Q: What does r2SCAN+rVV10 give for Ca3SiI2 (P-3m1)?
A: The average volume per atom is 34 Å³/atom.

Task: estimate the r2SCAN result for CaIr2B2 (Fddd).
Answer: compression modulus 188 GPa

Q: What does r2SCAN give for LiLu2In (Fm-3m)?
A: The average volume per atom is 24 Å³/atom.

Q: What does r2SCAN+rVV10 give for HgIn2Te4 (I-42m)?
A: The average volume per atom is 35 Å³/atom.
In experiments on HgIn2Te4 (I-4), the volume is 33.81 Å³/atom (diffraction).

Task: estimate the PBE result for monoclinic V6C5 (C2/m).
Answer: formation energy per atom -0.6 eV atom⁻¹

Task: estimate the PBE result for Cs2SiAs2 (Ibam).
Answer: magnetization M 0.0 μB per atom

Q: What does HSE06 give for RbAl(SO4)2 (rubidium aluminum sulfate) (P-3m1)?
A: The calculated E_g^dir is 7.68 eV.

Task: estimate the r2SCAN result for ScTi2CuB5 (Cmcm) (NSP calculation).
Answer: average volume per atom 10 Å³/atom